Crystal, Symmetry, experiment, Method, Result
Li2ZnSnF6, R3, -, r2SCAN shifted to the HSE06 gap, long-wavelength limit of the optical refractive index n_∞ 1.68; ε_∞ 2.84; n at 589 nm 1.72; long-wavelength Δn 0.002; Δn(589 nm) 0.007; ν_d 28
La3Ga2AlO9, P-3m1, -, r2SCAN, average QTAIM atomic volume of La 17.2 Å³; average QTAIM atomic volume of Ga 6.3 Å³; average QTAIM atomic volume of Al 3.0 Å³; average QTAIM atomic volume of O 11.5 Å³
Ca3Rh2Zn3, Pnma, -, r2SCAN, Rh-site V_zz -2.85 ×10²¹ V/m²; Rh quadrupolar asymmetry parameter η_Q 0.96
C15H19ClO3, P-1, -, r2SCAN+rVV10, avg. Bader charge (C) 0.20 e; avg. Bader charge (H) 0.04 e; avg. Bader charge (O) -1.19 e; avg. Bader charge (Cl) -0.23 e
ScTi4Fe5, P4/mmm, -, r2SCAN, formation energy from the elements -0.15 eV atom⁻¹
CsCuO, Cmcm, -, r2SCAN+rVV10, Cu NQCC (absolute value) 48.9 MHz; Cu NQR frequency ν_NQR (highest line) 24.5 MHz; O-site V_zz -6.38 ×10²¹ V/m²; O quadrupolar asymmetry parameter η_Q 0.26; O NQCC (absolute value) 3.95 MHz; O NQR frequency ν_NQR (highest line) 1.17 MHz
Mg2Au3Al, Cmmm, -, r2SCAN, absorption cross section per unit volume of a small sphere in water from 400 to 700 nm 8.3 μm²/μm³; absorption cross section per unit volume of a small sphere in water from 700 to 1350 nm 2.2 μm²/μm³
Rh2IrPt6, P-1, -, r2SCAN, formation energy from the elements 0.01 eV atom⁻¹
V5As, Cmmm, -, r2SCAN, reflection dip wavelength λ_dip 580 nm; dip reflectivity R_dip 53 %
Cs3CePu2Se6, C2/m, -, r2SCAN+rVV10, formation energy from the elements -1.89 eV atom⁻¹
CeBrCl3, C2/m, -, r2SCAN+rVV10, electron band mass 46.00 m0
Rh2Cu2Zn3, R-3m, -, r2SCAN, bulk elastic modulus 167 GPa
CaY2S4, Cmcm, -, r2SCAN, formation energy from the elements -2.41 eV atom⁻¹
Ti2PdPtGe2, Pm, -, r2SCAN, computed bandgap 0.92 eV
1T-CrTe2, P-3m1, saturation moment per atom 0.7 μB (magnetisation), r2SCAN + SOC, magnetocrystalline anisotropy coefficient -2.39 MJ/m³; magneto-crystalline anisotropy energy E_MCA -1.2 meV per magnetic atom; spin magnetization 0.38 T
Co2MnSe6, C2/m, -, r2SCAN+rVV10, computed bandgap 0.00 eV
ScCoAl4, Cmcm, -, r2SCAN, "CIE L* 80; redness (a*) 0.00; b* coordinate in CIELAB colour space 0.00; CIE 1976 a,b chroma 0.00"
CoTaTe2, P3m1, -, r2SCAN+rVV10, avg. Bader charge (Co) -0.51 e; avg. Bader charge (Ta) 1.38 e; avg. Bader charge (Te) -0.44 e
Co3(SeO3)3·H2O, P-1, -, r2SCAN+U, average QTAIM atomic volume of Co 9.7 Å³; average QTAIM atomic volume of H 1.6 Å³; average QTAIM atomic volume of Se 17.4 Å³; average QTAIM atomic volume of O 14.3 Å³
Sn3SeS2, C2/c, -, HSE06, bandgap calculated with spin–orbit coupling (SOC) 0.12 eV
ZnMn2(PO4)2, C2/c, -, r2SCAN+U, Zn-site V_zz -2.43 ×10²¹ V/m²; Zn quadrupolar asymmetry parameter η_Q 0.82; Zn NQCC (absolute value) 7.17 MHz; Zn NQR frequency ν_NQR (highest line) 1.95 MHz
Nb2Rh3In2, R-3m, -, r2SCAN, absorptive part of the interband relative permittivity at 3 eV 24; absorptive part of the interband relative permittivity at 5 eV 10
C24H10F10Hg, P-1, -, r2SCAN+rVV10, average QTAIM atomic volume of Hg 28.0 Å³; average QTAIM atomic volume of C 9.6 Å³; average QTAIM atomic volume of H 6.2 Å³; average QTAIM atomic volume of F 15.1 Å³
orthopyroxene zinc metasilicate, -, -, HSE06, computed bandgap 5.54 eV
Pb2TeBr2, P-3m1, -, r2SCAN+rVV10, electron band mass 0.30 m0
SrFeO2Br, C2/m, -, r2SCAN+U shifted to the HSE06 gap, "refractive index at 589 nm nearly normal to the ab plane 1.87; refractive index for 589 nm light polarised at an angle of 44° to the b-axis 1.99; n (λ = 589 nm, E at 44° to a) 2.00"
Fe2SbAs3, Pm, -, r2SCAN, electron occupation of the 3d subshell per iron atom 6.9; barycentre of the filled part of the Fe 3d band referenced to the Fermi energy -2.05 eV; electron occupation of the 5s subshell per antimony atom 1.7; barycentre of the filled part of the Sb 5s band referenced to the Fermi energy -9.41 eV; electron occupation of the 5p subshell per antimony atom 3.2; barycentre of the filled part of the Sb 5p band referenced to the Fermi energy -3.46 eV
Al2Si2O7, C2/m, Al2Si2O7 (metakaolinite): density 2.6 g/cm³ (298 K), r2SCAN, energy above the ground-state hull 81 meV/atom; atomisation energy per atom 6.38 eV atom⁻¹; theoretical density 3.43 g/cm³
Cu2NiMn3O8, R-3m, -, r2SCAN+U, Pugh's ratio B/G 2.98; longitudinal elastic wave velocity (v_l) 6.68 km/s; transverse sound velocity 3.22 km/s; average sound speed v_avg 3.62 km/s; θ_D 497 K; theoretical minimum κ_L 1.6 W m⁻¹ K⁻¹
W4Mo3, C2/m, -, r2SCAN, absorptive part of the interband relative permittivity at 3 eV 24; absorptive part of the interband relative permittivity at 5 eV 26
Hf6Ga2B, P-62m, -, r2SCAN, avg. Bader charge (Hf) 0.90 e; avg. Bader charge (Ga) -1.63 e; avg. Bader charge (B) -2.12 e
Nb3FeB7, Cmcm, -, r2SCAN, electron occupation of the 4d subshell per niobium atom 4.1; barycentre of the filled part of the Nb 4d band referenced to the Fermi energy -4.27 eV; electron occupation of the 3d subshell per iron atom 6.9; barycentre of the filled part of the Fe 3d band referenced to the Fermi energy -2.65 eV; electron occupation of the 2p subshell per boron atom 2.5; barycentre of the filled part of the B 2p band referenced to the Fermi energy -6.06 eV